When orthorhombic WNiBe (space group Cmcm) is calculated with DFT-r2SCAN, the B0 is 261 GPa.
We ran DFT-r2SCAN on tetragonal Na₅Mn₂₄O₄₈ (space group P4/m) (element: Na) and found that its mean Na extraction potential from full to zero Na content is 2.90 V.
We ran r2SCANh on Mg2HgP2 (space group R-3m) and found that its theoretical band gap is 1.71 eV.
We ran DFT-PBEsol on LaNi2As2 (space group I4/mmm) and found that its theoretical band gap is 0.00 eV.
When monoclinic Sr₂LaCl₇ (space group P2₁/m) is calculated with r2SCAN+rVV10, the magnetic moment per atom is 0.00 Bohr magnetons per atom.
We ran DFT-r2SCAN on rock-salt cesium bromide (space group Fm3̄m) and found that its D_calc is 3.61 g/cc, its energy relative to competing phases is 6 meV per atom and its cohesive energy is 3.03 eV/atom. In the lab, CsBr (Pm-3m) shows a density of 4.44 g/cm³ (Tl-activated scintillator) and a cohesive energy of 141.9 kcal/mol.
We ran r2SCAN+rVV10 on monoclinic ordered WTe₁.₅S₀.₅ (space group Pm) and found that its average volume per atom is 24.2 Å³ per atom.
When orthorhombic MnPd₂F₆ (space group Pbca) is calculated with r2SCAN+U, the largest atom-resolved magnetic moment is 4.21 μ_B, the saturation magnetic polarisation Js is 0.00 T and the ferromagnetic stabilization energy relative to the lowest competing magnetic order is -78 meV per magnetic atom.
We ran r2SCAN+rVV10 on rhombohedral SnSb₂Te₄ (space group R3̄m) and found that its D_calc is 6.37 g/cc, its energy relative to competing phases is 1 meV per atom and its cohesive energy is 2.90 eV/atom. In experiments on it, the density is 6.493 g/cm³ (trigonal, calculated from lattice parameters).
We ran DFT-r2SCAN on tetragonal GdFe₂B₂ (space group I4/mmm) and found that its largest atom-resolved magnetic moment is 7.12 μ_B, its saturation magnetic polarisation Js is 0.80 T, its abs((N_↑ − N_↓)/(N_↑ + N_↓)) at EF is 28 % and its ferromagnetic stabilization energy relative to the lowest competing magnetic order is -36 meV per magnetic atom.
We ran DFT-r2SCAN on trigonal Na₅Y₂Te₄Cl₃ (space group P3m1) and found that its average volume per atom is 28.2 Å³ per atom.
When Bi4Ti3O12 (space group Fmm2) is calculated with r2SCAN+rVV10, the average volume per atom is 12.8 Å³ per atom. Experimentally, Bi4Ti3O12 (Fmmm) has a volume of 12.97 Å³/atom (diffraction).